2H-molybdenum(IV) selenide by DFT-HSE06 => theoretical least direct gap 1.82 eV, theoretical band gap with spin-orbit coupling 1.38 eV [lab value: smallest direct gap 1.54 eV (spectroscopic ellipsometry), band gap 1.1 eV (indirect)]
CdYbP2O7 (space group P-1) by DFT-r2SCAN => net spin moment (with spin-orbit coupling) 0.10 μB per formula unit
Pb3S2Cl2 (space group C2/m) by r²SCAN+rVV10 => electron mass within layers 0.48 m_e, electron density of states mass 0.83 m_e, effective density of conduction states at 300 K 1.9e+19 per cm³, distance to the next conduction band 0.34 eV, hole mass 0.58 m_e, hole mass within layers 0.47 m_e
PuY2Na3S6 (space group C2/m) by DFT-r2SCAN => formation energy -2.08 eV per atom